Relaxed structures from a DFT study of Pd on Mo's site in MoSe2 (P63/mmc)

They can include metastable forms and reference structures, such as a clean host or a free molecule. Learned potentials proposed many of the starting structures, and made any amorphous part.

A periodic cell (Mo17PdSe36), relaxed in r2SCAN+rVV10 with forces of up to 0.11 eV/Å left:
54
Lattice="9.916 0 0 4.958 8.5875 0 0 0 13.0926" pbc="T T T"
Se 1.608 0.882 1.614
Se 4.927 0.99 1.621
Se 3.197 3.788 1.64
Se 6.588 3.818 1.643
Se 9.853 4.045 1.555
Se 4.908 6.605 1.599
Se 8.216 6.748 1.576
Se 11.51 6.744 1.601
Se 8.315 0.932 1.665
Mo 3.225 1.839 3.267
Mo 6.586 1.882 3.285
Pd 9.487 2.333 3.296
Mo 4.886 4.729 3.278
Mo 11.478 4.846 3.278
Mo 8.238 4.911 3.28
Mo 6.535 7.532 3.272
Mo 13.21 7.535 3.279
Mo 9.856 7.685 3.278
Se 1.592 0.888 4.921
Se 8.304 0.921 4.908
Se 4.912 0.989 4.937
Se 3.195 3.784 4.912
Se 6.588 3.825 4.918
Se 9.847 4.063 5.008
Se 4.913 6.606 4.952
Se 11.512 6.746 4.958
Se 8.21 6.754 4.979
Se 3.289 1.907 8.165
Se 6.598 1.907 8.166
Se 9.903 1.912 8.168
Se 4.942 4.766 8.169
Se 8.245 4.776 8.17
Se 11.556 4.774 8.169
Se 6.595 7.637 8.167
Se 9.901 7.638 8.17
Se 13.21 7.636 8.169
Mo 1.645 0.96 9.826
Mo 4.948 0.963 9.825
Mo 8.257 0.961 9.826
Mo 3.295 3.818 9.827
Mo 6.601 3.819 9.824
Mo 9.906 3.826 9.825
Mo 4.951 6.681 9.825
Mo 8.251 6.689 9.826
Mo 11.561 6.688 9.825
Se 3.289 1.905 11.489
Se 6.598 1.907 11.485
Se 9.904 1.912 11.483
Se 4.944 4.766 11.484
Se 8.245 4.775 11.48
Se 11.556 4.775 11.482
Se 6.594 7.636 11.486
Se 9.903 7.638 11.482
Se 13.21 7.634 11.482

A periodic cell (Mo17PdSe36, charge -1, atomic moments summing to 0.9 μB), relaxed in r2SCAN+rVV10 with forces of up to 0.15 eV/Å left:
54
Lattice="9.916 0 0 4.958 8.5875 0 0 0 13.0926" pbc="T T T"
Se 9.915 4.024 1.534
Se 11.517 6.728 1.547
Se 8.221 0.86 1.591
Se 4.892 0.965 1.61
Se 3.262 3.783 1.633
Se 6.617 3.802 1.624
Se 4.959 6.626 1.607
Se 8.22 6.754 1.582
Se 1.546 0.954 1.714
Pd 9.413 2.26 3.167
Mo 8.287 4.878 3.239
Mo 6.571 1.839 3.256
Mo 3.283 1.87 3.302
Mo 4.936 4.735 3.269
Mo 11.58 4.881 3.255
Mo 6.573 7.545 3.31
Mo 13.191 7.502 3.253
Mo 9.881 7.659 3.271
Se 8.319 0.891 4.856
Se 4.938 0.956 4.948
Se 3.259 3.805 4.916
Se 6.641 3.796 4.885
Se 9.923 3.945 4.903
Se 4.931 6.612 4.946
Se 1.665 0.864 5.001
Se 8.258 6.694 4.963
Se 11.529 6.727 4.973
Se 3.302 1.901 8.138
Se 6.614 1.899 8.144
Se 9.918 1.904 8.146
Se 4.961 4.759 8.144
Se 8.264 4.765 8.146
Se 11.57 4.766 8.146
Se 6.609 7.629 8.138
Se 9.914 7.631 8.147
Se 13.225 7.63 8.147
Mo 1.66 0.951 9.802
Mo 4.961 0.956 9.803
Mo 8.272 0.954 9.807
Mo 3.312 3.811 9.805
Mo 6.617 3.812 9.804
Mo 9.922 3.817 9.807
Mo 4.967 6.674 9.804
Mo 8.264 6.68 9.804
Mo 11.575 6.679 9.803
Se 3.302 1.899 11.467
Se 6.611 1.9 11.465
Se 9.921 1.902 11.466
Se 4.962 4.759 11.465
Se 8.26 4.767 11.463
Se 11.574 4.768 11.462
Se 6.61 7.63 11.466
Se 9.917 7.63 11.461
Se 13.226 7.625 11.461

A periodic cell (Mo17PdSe36, charge -1, atomic moments summing to 0.9 μB), relaxed in r2SCAN+rVV10 with forces of up to 0.13 eV/Å left:
54
Lattice="9.916 0 0 4.958 8.5875 0 0 0 13.0926" pbc="T T T"
Se 4.994 0.967 1.527
Se 1.818 0.963 1.574
Se 8.207 1.066 1.614
Se 3.29 3.874 1.609
Se 6.588 3.915 1.582
Se 9.887 3.889 1.594
Se 8.311 6.72 1.556
Se 11.571 6.721 1.574
Se 4.975 6.783 1.617
Pd 9.985 1.37 3.245
Mo 3.433 1.948 3.25
Mo 6.5 2.018 3.249
Mo 4.948 4.849 3.248
Mo 8.204 4.865 3.249
Mo 6.739 7.676 3.25
Mo 9.939 7.669 3.248
Mo 13.161 7.703 3.247
Mo 11.552 4.855 3.25
Se 1.823 0.959 4.929
Se 8.206 1.062 4.88
Se 3.295 3.879 4.893
Se 6.586 3.913 4.915
Se 9.89 3.876 4.891
Se 8.313 6.72 4.942
Se 11.574 6.722 4.919
Se 4.974 6.783 4.88
Se 4.992 0.965 4.969
Se 3.307 1.918 8.137
Se 6.61 1.92 8.137
Se 9.916 1.917 8.133
Se 4.954 4.785 8.132
Se 8.264 4.777 8.129
Se 11.563 4.777 8.128
Se 6.609 7.639 8.136
Se 9.917 7.641 8.135
Se 13.219 7.643 8.134
Mo 1.657 0.967 9.793
Mo 4.963 0.967 9.795
Mo 8.268 0.968 9.793
Mo 3.307 3.832 9.792
Mo 6.613 3.834 9.793
Mo 9.919 3.831 9.793
Mo 4.96 6.694 9.795
Mo 8.267 6.687 9.793
Mo 11.573 6.687 9.793
Se 3.305 1.918 11.452
Se 6.611 1.919 11.452
Se 9.916 1.917 11.453
Se 4.953 4.782 11.453
Se 8.264 4.776 11.457
Se 11.564 4.776 11.458
Se 6.61 7.64 11.452
Se 9.917 7.637 11.451
Se 13.218 7.643 11.454

A periodic cell (Mo17PdSe36, charge -2), relaxed in r2SCAN+rVV10:
54
Lattice="9.916 0 0 4.958 8.5875 0 0 0 13.0926" pbc="T T T"
Se 1.785 0.932 1.619
Se 4.966 0.906 1.552
Se 8.155 0.97 1.627
Se 3.307 3.831 1.623
Se 6.582 3.848 1.608
Se 9.882 3.775 1.641
Se 11.546 6.634 1.594
Se 4.968 6.728 1.642
Se 8.299 6.652 1.581
Pd 9.921 1.258 3.269
Mo 3.43 1.923 3.275
Mo 6.474 1.952 3.274
Mo 4.948 4.798 3.272
Mo 8.208 4.804 3.273
Mo 11.579 4.78 3.277
Mo 6.737 7.621 3.273
Mo 9.919 7.593 3.274
Mo 13.123 7.618 3.272
Se 1.78 0.934 4.927
Se 8.159 0.977 4.91
Se 3.31 3.833 4.928
Se 6.583 3.85 4.936
Se 9.883 3.782 4.916
Se 4.968 6.727 4.905
Se 4.964 0.902 4.995
Se 11.548 6.636 4.953
Se 8.298 6.651 4.966
Se 11.561 4.764 8.149
Se 3.306 1.908 8.162
Se 6.608 1.908 8.162
Se 9.914 1.909 8.155
Se 4.954 4.774 8.153
Se 8.264 4.764 8.15
Se 6.607 7.628 8.16
Se 9.917 7.63 8.159
Se 13.218 7.63 8.157
Mo 1.655 0.956 9.818
Mo 4.962 0.955 9.823
Mo 8.268 0.956 9.819
Mo 3.305 3.822 9.819
Mo 6.612 3.822 9.819
Mo 9.918 3.821 9.819
Mo 4.959 6.681 9.82
Mo 8.267 6.673 9.818
Mo 11.571 6.673 9.819
Se 3.304 1.907 11.48
Se 6.612 1.907 11.481
Se 9.915 1.906 11.481
Se 4.955 4.771 11.483
Se 8.263 4.763 11.487
Se 11.561 4.764 11.488
Se 6.61 7.629 11.479
Se 9.915 7.623 11.479
Se 13.217 7.631 11.482

A periodic cell (Mo17PdSe36, charge -3, atomic moments summing to 0.9 μB), relaxed in r2SCAN+rVV10:
54
Lattice="9.916 0 0 4.958 8.5875 0 0 0 13.0926" pbc="T T T"
Se 4.997 1.012 1.535
Se 3.302 3.905 1.634
Se 6.6 3.937 1.605
Se 9.914 3.985 1.558
Se 8.305 6.789 1.577
Se 11.574 6.801 1.563
Se 1.769 1.053 1.67
Se 8.217 1.1 1.68
Se 4.981 6.815 1.655
Mo 8.248 4.916 3.235
Mo 11.568 4.951 3.241
Mo 3.47 1.974 3.288
Mo 6.48 2.035 3.288
Mo 4.96 4.882 3.27
Mo 6.743 7.69 3.296
Mo 9.945 7.722 3.271
Mo 13.14 7.697 3.29
Pd 9.943 1.341 3.372
Se 9.923 3.838 4.812
Se 3.286 3.922 4.899
Se 6.624 3.955 4.918
Se 4.978 6.793 4.922
Se 1.834 0.995 4.977
Se 4.992 0.998 5.032
Se 8.144 1.045 4.956
Se 8.332 6.734 4.959
Se 11.553 6.75 4.971
Se 4.965 4.783 8.148
Se 8.274 4.776 8.147
Se 11.566 4.777 8.145
Se 3.318 1.923 8.159
Se 6.618 1.918 8.159
Se 9.927 1.923 8.155
Se 6.617 7.633 8.157
Se 9.926 7.641 8.157
Se 13.228 7.645 8.154
Mo 1.671 0.964 9.815
Mo 4.97 0.968 9.822
Mo 8.277 0.973 9.819
Mo 3.314 3.837 9.819
Mo 6.621 3.832 9.819
Mo 9.923 3.84 9.823
Mo 4.967 6.688 9.819
Mo 8.274 6.682 9.82
Mo 11.581 6.683 9.819
Se 3.314 1.922 11.482
Se 6.621 1.918 11.486
Se 9.929 1.918 11.48
Se 4.964 4.782 11.49
Se 8.269 4.778 11.495
Se 11.57 4.779 11.493
Se 6.617 7.64 11.48
Se 9.927 7.638 11.484
Se 13.228 7.645 11.481

A periodic cell (Mo37PdSe76, charge +2), relaxed in r2SCAN+rVV10 with forces of up to 0.15 eV/Å left:
114
Lattice="-11.5687 -8.5875 0 -13.2214 5.725 0 -6.6107 0 -13.0926" pbc="T T T"
Se -16.475 -7.691 -11.466
Se -24.794 -4.778 -11.483
Se -21.499 -4.759 -11.489
Se -14.897 -4.78 -11.468
Se -18.191 -4.669 -11.476
Se -26.424 -1.926 -11.495
Se -23.153 -1.911 -11.481
Se -19.838 -1.871 -11.495
Se -16.522 -1.868 -11.5
Se -13.221 -1.915 -11.481
Se -9.931 -1.919 -11.504
Se -21.504 0.944 -11.484
Se -11.572 0.943 -11.494
Se -24.801 0.956 -11.483
Se -18.186 0.956 -11.48
Se -14.869 0.953 -11.48
Se -19.833 3.78 -11.495
Se -16.508 3.796 -11.505
Se -8.189 0.977 -11.372
Mo -14.835 -6.728 -9.819
Pd -18 -6.543 -9.818
Mo -26.445 -3.827 -9.82
Mo -23.147 -3.822 -9.82
Mo -13.232 -3.823 -9.82
Mo -19.903 -3.747 -9.819
Mo -16.542 -3.741 -9.818
Mo -24.799 -0.952 -9.819
Mo -21.499 -0.957 -9.82
Mo -14.87 -0.955 -9.82
Mo -11.564 -0.958 -9.821
Mo -8.276 -1.034 -9.822
Mo -18.177 -0.946 -9.819
Mo -23.148 1.909 -9.821
Mo -19.851 1.897 -9.82
Mo -16.524 1.91 -9.819
Mo -13.216 1.905 -9.82
Mo -9.964 1.921 -9.82
Mo -18.171 4.651 -9.82
Se -8.192 0.977 -8.271
Se -16.478 -7.691 -8.174
Se -21.499 -4.76 -8.15
Se -14.896 -4.781 -8.171
Se -11.579 -4.768 -8.157
Se -18.192 -4.669 -8.161
Se -23.152 -1.911 -8.158
Se -13.22 -1.915 -8.159
Se -21.504 0.945 -8.157
Se -18.186 0.957 -8.159
Se -14.868 0.953 -8.16
Se -13.225 3.809 -8.157
Se -26.424 -1.926 -8.144
Se -19.839 -1.871 -8.144
Se -16.521 -1.867 -8.139
Se -9.93 -1.918 -8.138
Se -11.573 0.942 -8.147
Se -19.834 3.781 -8.146
Se -16.508 3.797 -8.135
Se -18.176 -6.679 -4.929
Se -14.873 -6.681 -4.932
Se -11.567 -6.679 -4.933
Se -23.139 -3.817 -4.931
Se -19.828 -3.815 -4.933
Se -16.527 -3.817 -4.933
Se -13.223 -3.818 -4.932
Se -9.915 -3.817 -4.931
Se -21.485 -0.953 -4.931
Se -18.179 -0.953 -4.931
Se -14.874 -0.953 -4.933
Se -11.568 -0.954 -4.933
Se -4.956 -0.953 -4.929
Se -8.262 -0.949 -4.934
Se -19.833 1.909 -4.93
Se -16.527 1.909 -4.929
Se -13.222 1.911 -4.931
Se -9.912 1.906 -4.937
Se -14.874 4.77 -4.929
Mo -13.219 -7.633 -3.275
Mo -21.483 -4.771 -3.278
Mo -18.177 -4.772 -3.272
Mo -14.873 -4.772 -3.272
Mo -11.568 -4.771 -3.274
Mo -8.264 -4.771 -3.271
Mo -23.136 -1.907 -3.274
Mo -19.831 -1.908 -3.274
Mo -16.526 -1.908 -3.274
Mo -13.221 -1.908 -3.275
Mo -9.915 -1.907 -3.276
Mo -6.611 -1.908 -3.273
Mo -18.179 0.955 -3.273
Mo -14.874 0.953 -3.273
Mo -11.567 0.955 -3.276
Mo -8.261 0.957 -3.272
Mo -4.956 0.954 -3.27
Mo -16.526 3.818 -3.269
Mo -13.221 3.818 -3.271
Se -14.869 -6.682 -1.612
Se -11.567 -6.678 -1.616
Se -23.134 -3.817 -1.616
Se -19.833 -3.817 -1.618
Se -16.526 -3.817 -1.616
Se -13.22 -3.815 -1.616
Se -9.918 -3.815 -1.614
Se -6.612 -3.816 -1.614
Se -21.485 -0.957 -1.612
Se -18.179 -0.955 -1.615
Se -14.874 -0.955 -1.615
Se -11.568 -0.953 -1.618
Se -8.263 -0.953 -1.616
Se -4.959 -0.954 -1.613
Se -16.527 1.907 -1.613
Se -13.221 1.908 -1.616
Se -9.917 1.91 -1.617
Se -6.61 1.909 -1.613
Se -14.874 4.777 -1.611

A periodic cell (Mo37PdSe76, charge -2), relaxed in r2SCAN+rVV10:
114
Lattice="-11.5687 -8.5875 0 -13.2214 5.725 0 -6.6107 0 -13.0926" pbc="T T T"
Se -18.184 -4.651 -11.638
Se -24.787 -4.769 -11.489
Se -21.511 -4.758 -11.519
Se -14.844 -4.766 -11.516
Se -26.4 -1.921 -11.518
Se -23.117 -1.883 -11.504
Se -19.837 -1.865 -11.533
Se -16.526 -1.874 -11.539
Se -13.23 -1.891 -11.499
Se -9.938 -1.899 -11.495
Se -11.606 0.947 -11.52
Se -24.781 0.961 -11.496
Se -21.475 0.992 -11.496
Se -18.191 0.988 -11.495
Se -14.885 0.967 -11.505
Se -16.505 3.825 -11.495
Se -16.484 -7.578 -11.379
Se -8.287 1.023 -11.374
Se -19.835 3.88 -11.429
Mo -19.875 -3.78 -9.913
Mo -16.487 -3.778 -9.914
Mo -18.178 -0.942 -9.863
Mo -14.721 -6.636 -9.818
Mo -26.426 -3.815 -9.827
Mo -23.129 -3.791 -9.848
Mo -13.219 -3.798 -9.847
Mo -24.772 -0.96 -9.841
Mo -8.366 -0.966 -9.783
Mo -21.468 -0.915 -9.845
Mo -14.896 -0.933 -9.848
Mo -11.586 -0.945 -9.83
Mo -23.143 1.917 -9.832
Mo -19.834 1.93 -9.82
Mo -16.522 1.916 -9.836
Mo -13.235 1.896 -9.836
Mo -10.063 1.958 -9.82
Mo -18.079 4.757 -9.783
Pd -18.171 -7.302 -9.635
Se -18.177 -4.928 -8.378
Se -11.576 -4.769 -8.185
Se -21.469 -4.722 -8.199
Se -14.886 -4.728 -8.202
Se -23.11 -1.887 -8.185
Se -19.815 -1.92 -8.209
Se -16.545 -1.927 -8.204
Se -13.247 -1.898 -8.185
Se -21.482 0.969 -8.17
Se -18.181 0.953 -8.184
Se -14.887 0.95 -8.175
Se -19.833 3.836 -8.161
Se -13.198 3.819 -8.184
Se -16.343 -7.679 -8.086
Se -26.373 -1.916 -8.138
Se -9.979 -1.939 -8.142
Se -11.628 0.949 -8.137
Se -8.433 0.919 -8.095
Se -16.466 3.781 -8.141
Se -16.529 -3.819 -4.951
Se -18.178 -6.681 -4.949
Se -14.869 -6.677 -4.938
Se -11.567 -6.675 -4.936
Se -23.139 -3.814 -4.938
Se -19.831 -3.819 -4.949
Se -13.22 -3.816 -4.94
Se -9.918 -3.817 -4.935
Se -21.486 -0.955 -4.942
Se -18.18 -0.954 -4.947
Se -14.872 -0.955 -4.94
Se -11.57 -0.956 -4.935
Se -8.266 -0.957 -4.941
Se -4.954 -0.957 -4.941
Se -19.833 1.908 -4.942
Se -16.525 1.909 -4.938
Se -13.222 1.912 -4.936
Se -9.918 1.91 -4.939
Se -14.87 4.772 -4.935
Mo -13.218 -7.631 -3.277
Mo -21.484 -4.767 -3.28
Mo -18.178 -4.77 -3.287
Mo -14.874 -4.767 -3.282
Mo -11.569 -4.767 -3.272
Mo -8.262 -4.771 -3.281
Mo -23.137 -1.907 -3.278
Mo -19.831 -1.909 -3.284
Mo -16.528 -1.911 -3.287
Mo -13.221 -1.912 -3.276
Mo -9.916 -1.91 -3.275
Mo -6.609 -1.908 -3.281
Mo -18.179 0.954 -3.282
Mo -14.873 0.955 -3.278
Mo -11.57 0.956 -3.278
Mo -8.262 0.954 -3.284
Mo -4.957 0.954 -3.284
Mo -16.524 3.818 -3.277
Mo -13.22 3.819 -3.273
Se -14.874 -6.678 -1.619
Se -11.567 -6.677 -1.613
Se -23.135 -3.813 -1.614
Se -19.828 -3.817 -1.624
Se -16.529 -3.815 -1.623
Se -13.222 -3.818 -1.61
Se -9.915 -3.819 -1.61
Se -6.61 -3.816 -1.62
Se -21.483 -0.956 -1.618
Se -18.179 -0.955 -1.624
Se -14.878 -0.956 -1.622
Se -11.569 -0.954 -1.615
Se -8.261 -0.953 -1.62
Se -4.958 -0.953 -1.62
Se -16.527 1.908 -1.619
Se -13.221 1.909 -1.614
Se -9.914 1.909 -1.622
Se -6.61 1.91 -1.625
Se -14.873 4.775 -1.612

A periodic cell (Mo37PdSe76), relaxed in r2SCAN+rVV10:
114
Lattice="-11.5687 -8.5875 0 -13.2214 5.725 0 -6.6107 0 -13.0926" pbc="T T T"
Se -16.33 -7.76 -11.603
Se -24.767 -4.773 -11.474
Se -26.4 -1.925 -11.482
Se -23.142 -1.889 -11.463
Se -13.247 -1.918 -11.467
Se -9.973 -1.94 -11.505
Se -18.19 0.943 -11.475
Se -14.87 0.939 -11.476
Se -11.592 0.949 -11.492
Se -8.383 0.907 -11.546
Se -24.826 0.959 -11.463
Se -21.505 0.963 -11.479
Se -16.463 3.746 -11.512
Se -19.84 3.808 -11.495
Se -14.937 -4.766 -11.431
Se -21.484 -4.723 -11.447
Se -19.843 -1.903 -11.436
Se -16.55 -1.917 -11.437
Se -18.219 -4.874 -11.254
Pd -18.104 -7.263 -10.002
Mo -8.346 -0.971 -9.861
Mo -18.09 4.721 -9.868
Mo -14.816 -6.694 -9.824
Mo -26.43 -3.844 -9.822
Mo -23.145 -3.796 -9.794
Mo -13.252 -3.813 -9.796
Mo -11.583 -0.961 -9.818
Mo -24.794 -0.948 -9.803
Mo -21.504 -0.917 -9.801
Mo -18.192 -0.93 -9.784
Mo -14.878 -0.944 -9.802
Mo -23.16 1.916 -9.815
Mo -19.845 1.913 -9.829
Mo -16.525 1.889 -9.817
Mo -13.223 1.902 -9.814
Mo -10.002 1.967 -9.819
Mo -19.882 -3.763 -9.719
Mo -16.576 -3.77 -9.718
Se -8.253 1.002 -8.266
Se -16.465 -7.682 -8.215
Se -26.423 -1.936 -8.151
Se -9.932 -1.901 -8.153
Se -21.495 0.99 -8.152
Se -19.838 3.848 -8.215
Se -16.505 3.784 -8.156
Se -21.527 -4.758 -8.112
Se -14.901 -4.798 -8.132
Se -11.586 -4.76 -8.146
Se -23.147 -1.882 -8.136
Se -13.231 -1.905 -8.144
Se -19.867 -1.83 -8.109
Se -16.525 -1.843 -8.111
Se -11.582 0.946 -8.147
Se -18.197 0.984 -8.148
Se -14.87 0.959 -8.147
Se -13.224 3.809 -8.148
Se -18.215 -4.578 -8
Se -18.174 -6.676 -4.927
Se -14.868 -6.678 -4.921
Se -11.566 -6.679 -4.917
Se -23.135 -3.814 -4.921
Se -19.832 -3.814 -4.926
Se -16.52 -3.814 -4.924
Se -13.219 -3.816 -4.919
Se -9.916 -3.816 -4.92
Se -21.485 -0.952 -4.92
Se -18.175 -0.954 -4.924
Se -14.868 -0.955 -4.92
Se -11.566 -0.955 -4.92
Se -8.262 -0.952 -4.927
Se -4.955 -0.953 -4.927
Se -19.832 1.911 -4.924
Se -16.524 1.907 -4.923
Se -13.218 1.908 -4.922
Se -9.911 1.905 -4.926
Se -14.872 4.773 -4.921
Mo -13.217 -7.633 -3.259
Mo -21.48 -4.771 -3.266
Mo -18.174 -4.766 -3.269
Mo -14.869 -4.767 -3.26
Mo -11.566 -4.77 -3.258
Mo -8.261 -4.767 -3.263
Mo -23.133 -1.907 -3.258
Mo -19.829 -1.906 -3.266
Mo -16.522 -1.907 -3.263
Mo -13.216 -1.909 -3.259
Mo -9.911 -1.907 -3.262
Mo -6.608 -1.906 -3.267
Mo -18.178 0.956 -3.265
Mo -14.87 0.954 -3.263
Mo -11.564 0.954 -3.263
Mo -8.257 0.955 -3.267
Mo -4.954 0.956 -3.266
Mo -16.525 3.817 -3.265
Mo -13.219 3.816 -3.264
Se -14.874 -6.677 -1.605
Se -11.564 -6.679 -1.596
Se -23.133 -3.823 -1.606
Se -19.828 -3.815 -1.608
Se -16.525 -3.814 -1.603
Se -13.216 -3.817 -1.596
Se -9.915 -3.815 -1.599
Se -6.61 -3.814 -1.605
Se -18.177 -0.952 -1.605
Se -14.871 -0.954 -1.602
Se -11.563 -0.954 -1.601
Se -8.258 -0.953 -1.605
Se -4.957 -0.953 -1.608
Se -21.477 -0.95 -1.604
Se -16.526 1.908 -1.607
Se -13.218 1.908 -1.604
Se -9.909 1.906 -1.608
Se -6.607 1.912 -1.608
Se -14.873 4.768 -1.604

A periodic cell (Mo37PdSe76, charge +2), relaxed in r2SCAN+rVV10 with forces of up to 0.13 eV/Å left:
114
Lattice="-11.5687 -8.5875 0 -13.2214 5.725 0 -6.6107 0 -13.0926" pbc="T T T"
Se -24.787 -4.769 -11.479
Se -21.465 -4.782 -11.468
Se -14.888 -4.779 -11.476
Se -18.176 -4.593 -11.521
Se -26.451 -1.926 -11.496
Se -23.158 -1.919 -11.482
Se -19.842 -1.855 -11.489
Se -16.506 -1.855 -11.493
Se -13.206 -1.917 -11.48
Se -9.922 -1.927 -11.501
Se -24.8 0.945 -11.483
Se -21.505 0.936 -11.48
Se -11.56 0.939 -11.495
Se -18.162 0.954 -11.486
Se -14.852 0.963 -11.48
Se -19.833 3.734 -11.506
Se -16.524 3.81 -11.503
Se -16.603 -7.644 -11.396
Se -8.202 0.924 -11.403
Mo -14.857 -6.711 -9.823
Pd -18.21 -6.406 -9.821
Mo -26.455 -3.819 -9.82
Mo -23.133 -3.822 -9.819
Mo -13.226 -3.828 -9.819
Mo -19.82 -3.741 -9.819
Mo -16.516 -3.741 -9.82
Mo -8.232 -1.09 -9.822
Mo -24.812 -0.961 -9.819
Mo -21.512 -0.962 -9.819
Mo -11.552 -0.956 -9.819
Mo -18.169 -0.934 -9.82
Mo -14.849 -0.947 -9.82
Mo -23.155 1.901 -9.818
Mo -19.832 1.869 -9.82
Mo -16.509 1.915 -9.821
Mo -13.197 1.912 -9.82
Mo -9.931 1.868 -9.816
Mo -18.211 4.647 -9.817
Se -16.611 -7.648 -8.252
Se -21.466 -4.78 -8.168
Se -14.889 -4.781 -8.165
Se -11.579 -4.78 -8.154
Se -23.159 -1.919 -8.155
Se -13.207 -1.917 -8.159
Se -21.505 0.936 -8.158
Se -8.21 0.929 -8.227
Se -18.161 0.954 -8.154
Se -14.853 0.963 -8.161
Se -13.219 3.818 -8.161
Se -18.176 -4.593 -8.118
Se -26.455 -1.926 -8.144
Se -19.842 -1.854 -8.149
Se -16.506 -1.855 -8.147
Se -9.919 -1.923 -8.137
Se -11.564 0.938 -8.143
Se -19.834 3.734 -8.133
Se -16.521 3.807 -8.137
Se -18.176 -6.677 -4.928
Se -14.876 -6.683 -4.935
Se -11.566 -6.68 -4.936
Se -23.133 -3.819 -4.932
Se -19.828 -3.815 -4.928
Se -16.525 -3.816 -4.929
Se -13.221 -3.819 -4.934
Se -9.911 -3.819 -4.933
Se -21.481 -0.956 -4.93
Se -18.178 -0.955 -4.927
Se -14.873 -0.955 -4.933
Se -11.566 -0.954 -4.935
Se -8.26 -0.951 -4.933
Se -4.955 -0.951 -4.933
Se -19.831 1.904 -4.929
Se -16.526 1.907 -4.932
Se -13.218 1.908 -4.933
Se -9.909 1.906 -4.934
Se -14.871 4.769 -4.934
Mo -13.219 -7.634 -3.279
Mo -21.481 -4.772 -3.272
Mo -18.176 -4.771 -3.269
Mo -14.871 -4.775 -3.274
Mo -11.566 -4.771 -3.277
Mo -8.262 -4.774 -3.27
Mo -23.136 -1.909 -3.276
Mo -19.831 -1.909 -3.268
Mo -16.524 -1.908 -3.27
Mo -13.219 -1.909 -3.276
Mo -9.913 -1.908 -3.277
Mo -6.608 -1.909 -3.275
Mo -18.177 0.953 -3.271
Mo -14.872 0.953 -3.275
Mo -11.565 0.954 -3.276
Mo -8.259 0.955 -3.271
Mo -4.955 0.954 -3.27
Mo -16.524 3.817 -3.275
Mo -13.218 3.816 -3.274
Se -14.868 -6.684 -1.613
Se -11.568 -6.679 -1.62
Se -23.135 -3.815 -1.615
Se -19.83 -3.818 -1.612
Se -16.521 -3.818 -1.613
Se -13.218 -3.816 -1.618
Se -9.916 -3.814 -1.617
Se -6.609 -3.818 -1.614
Se -21.488 -0.959 -1.61
Se -18.177 -0.955 -1.611
Se -14.87 -0.954 -1.615
Se -11.566 -0.955 -1.619
Se -8.261 -0.956 -1.616
Se -4.956 -0.957 -1.616
Se -16.523 1.908 -1.615
Se -13.218 1.906 -1.617
Se -9.914 1.907 -1.615
Se -6.607 1.908 -1.612
Se -14.872 4.773 -1.617
